First-principles data

Crystal; Symmetry; Functional; Remark; Calculated band gap [eV]; measured
LuNbN2; Pnma; HSE; -; 0.0; -
Nb15MoO40F; C2; r²SCAN; -; 2.4; -
Mg2In2Se5; P-3m1; HSE; -; 1.4; -
isokite (CaMg(PO4)F); -; HSE; -; 7.7; -
CaCe(AsO4)2; I-4m2; HSE; -; 3.3; -
Ag3Hg2In3Te8; P-4; HSE; -; 0.7; -
Ag6ScF12; R-3; r²SCAN; -; 0.0; -
Mn5O8; C2/m; HSE; -; 2.3; -
MgBe2Te3; Imm2; GGA-PBEsol; -; 1.8; -
Ca10InNb5O24; P1; HSE; -; 4.7; -
scheelite-type NaTcO4; I4_1/a; HSE; -; 4.2; -
GeSe2; P-3m1; r2SCAN+rVV10; -; 0.0; GeSe2 (amorphous): optical gap = 2.1 eV (298 K)
Rh4SnSb; Pmn2_1; r²SCAN; -; 0.0; -
ScInS3; Cmc2_1; DD-r2SCANH with spin-orbit coupling; -; 3.0; -
La2PtSi2; C2/m; r²SCAN; -; 0.0; -
GeTe2; I-42d; HSE; -; 0.8; GeTe2 (amorphous): optical gap = 0.85 eV (film, as-deposited by vacuum evaporation, Tauc plot)
Ba3Sb2S7; C2/c; r2SCAN+rVV10; -; 2.1; -
filled skutterudite LaFe4As12; Im-3; r²SCAN; -; 0.0; band gap = 0 eV (a metal, no gap)
KNdO2; R-3m; HSE; 4f levels left out; 5.2; -
CaSi2O5; P-1; HSE; -; 6.9; -
Rb3SbSe4; Pnma; DD-r2SCANH with spin-orbit coupling; -; 3.2; -
hexagonal ZnTe; P6_3mc; HSE; -; 2.2; ZnTe (P63mc): band gap = 2.3 eV (nanostructure, micro-photoluminescence of single nanowires at room temperature)
YAgO2; P63/mmc; HSE; -; 3.9; -
Bi5O2S5; C2/m; r²SCAN; -; 0.0; -